Experiment gives TaNb (alloy, Im-3m) an electron–phonon coupling constant of 0.708 (by McMillan's formula). r2SCAN gives TaNb (space group Pm-3m) a λ$_e$-ph of 1.224 and a conduction-electron mean free path at 300 K of 2.854 nm.
PBEsol predicts that B2 AlRu (space group No. 221) (-0.8% [110] uniaxial strain) has a λ$_e$-ph of 0.367 and a conduction-electron mean free path at 300 K of 8.867 nm.
Experiment gives unstrained Ag (Fm-3m) an electron–phonon coupling constant of 0.11 (tunnelling). PBEsol gives Ag (+4.5% shear deformation between [110] and [001]) a λ$_e$-ph of 0.123 and a conduction-electron mean free path at 300 K of 52.45 nm.
PBEsol predicts that A15 Mo$_3$Si has a λ$_e$-ph of 0.408 and a conduction-electron mean free path at 300 K of 7.636 nm.
PBEsol gives cubic NbMo intermetallic (space group No. 221) a λ$_e$-ph of 0.280 and a conduction-electron mean free path at 300 K of 15.95 nm.
r2SCAN predicts that AuCu3-type In$_3$Sc (space group No. 221) has a λ$_e$-ph of 0.538 and a conduction-electron mean free path at 300 K of 8.409 nm.
r2SCAN gives cubic TiRu intermetallic (space group No. 221) (constrained to the ZrRu lattice) a λ$_e$-ph of 0.160 and a conduction-electron mean free path at 300 K of 23.16 nm.
r2SCAN gives cubic Ca$_3$NSi (space group No. 221) (constrained to the Ca$_3$GeN lattice) (remark: doubtful) a λ$_e$-ph of 0.412.
PBEsol gives rock-salt HfC (space group Fm-3m) a λ$_e$-ph of 0.176 and a conduction-electron mean free path at 300 K of 24.06 nm.
r2SCAN gives fluorite-type CoSi2 (space group Fm-3m) a λ$_e$-ph of 0.386 and a conduction-electron mean free path at 300 K of 11.10 nm.
r2SCAN gives NaCl-type AsSc (at 8 gigapascals) a λ$_e$-ph of 0.099 and a conduction-electron mean free path at 300 K of 35.66 nm.
When Hf (P63/mmc) is measured, the electron–phonon coupling constant is 0.34 (empirical, from tunnelling, Tc and specific heat). r2SCAN gives Hf (space group Fm-3m) a λ$_e$-ph of 0.984 and a conduction-electron mean free path at 300 K of 2.605 nm.
Experiment gives unstrained CMo (phase not stated) an electron–phonon coupling constant of 0.67. PBEsol predicts that γ-CMo (space group No. 187) (uniaxially strained by +1.5% along [11$\bar{2}$0], zero transverse strain) has a λ$_e$-ph of 0.178 and a conduction-electron mean free path at 300 K of 22.03 nm.
r2SCAN gives rock-salt PSc (space group No. 225) (at 16 gigapascals) a λ$_e$-ph of 0.101 and a conduction-electron mean free path at 300 K of 42.73 nm.
PBEsol predicts that AuCd-type MoPt (under biaxial strain of +2.25% in the (010) plane, other dimensions fixed) has a λ$_e$-ph of 0.564 and a conduction-electron mean free path at 300 K of 4.851 nm.
PBEsol predicts that L12 Al$_3$Sc (space group No. 221) (-3% (110) biaxial strain) has a λ$_e$-ph of 0.189 and a conduction-electron mean free path at 300 K of 23.59 nm.
Experiment gives Li (phase not stated) an electron–phonon coupling constant of 0.41 (empirical, from tunnelling, Tc and specific heat). r2SCAN gives Li (space group Fm-3m) a λ$_e$-ph of 0.369 and a conduction-electron mean free path at 300 K of 11.94 nm.
r2SCAN predicts that cubic TiWMoAl intermetallic (space group No. 216) (remark: doubtful) has a λ$_e$-ph of 1.080 and a conduction-electron mean free path at 300 K of 1.394 nm.
r2SCAN gives Zr3TiN4 (space group Pm-3m) a λ$_e$-ph of 1.045 and a conduction-electron mean free path at 300 K of 3.033 nm.
r2SCAN predicts that CsCl-type CuY has a λ$_e$-ph of 0.412 and a conduction-electron mean free path at 300 K of 6.331 nm.
PBEsol gives L12 GeNi$_3$ (at 4 gigapascals) (remark: doubtful) a λ$_e$-ph of 0.098 and a conduction-electron mean free path at 300 K of 12.39 nm.
r2SCAN gives cubic WRe intermetallic (space group No. 221) a λ$_e$-ph of 1.277 and a conduction-electron mean free path at 300 K of 2.911 nm.
r2SCAN predicts that alpha-Ca (remark: doubtful) has a λ$_e$-ph of 0.125.
r2SCAN predicts that beta-AlLi (space group No. 227) (+1% [110] uniaxial strain) has a λ$_e$-ph of 0.226 and a conduction-electron mean free path at 300 K of 15.50 nm.
Experiment gives V (Im-3m) an electron–phonon coupling constant of 0.82 (inversion of superconducting tunnelling spectra). PBEsol predicts that cubic V (space group No. 229) (remark: doubtful) has a λ$_e$-ph of 1.678.
r2SCAN predicts that cubic YP (yttrium phosphide) (space group No. 225) (remark: doubtful) has a λ$_e$-ph of 0.086 and a conduction-electron mean free path at 300 K of 33.59 nm.
In the lab, InTe (Fm-3m) shows an electron–phonon coupling constant of 0.63 (cubic rocksalt, by McMillan's formula, specific heat with McMillan formula). PBEsol gives NaCl-type InTe a λ$_e$-ph of 0.632 and a conduction-electron mean free path at 300 K of 6.641 nm.
PBEsol predicts that A15 Nb$_3$Os (space group No. 223) has a λ$_e$-ph of 0.548 and a conduction-electron mean free path at 300 K of 4.640 nm.
r2SCAN gives hexagonal Ta$_2$VN$_3$ (tantalum vanadium nitride) (space group No. 189) (remark: doubtful) a λ$_e$-ph of 0.166.
PBEsol predicts that CsCl-type MgY has a λ$_e$-ph of 0.539 and a conduction-electron mean free path at 300 K of 2.666 nm.
PBEsol gives Ti2NbAl5 (space group P4/mmm) (remark: doubtful) a λ$_e$-ph of 0.223.
Measurements on Pt (Fm-3m) find an electron–phonon coupling constant of 0.6 (empirical, from tunnelling, Tc and specific heat). PBEsol gives Pt a λ$_e$-ph of 0.548 and a conduction-electron mean free path at 300 K of 5.817 nm.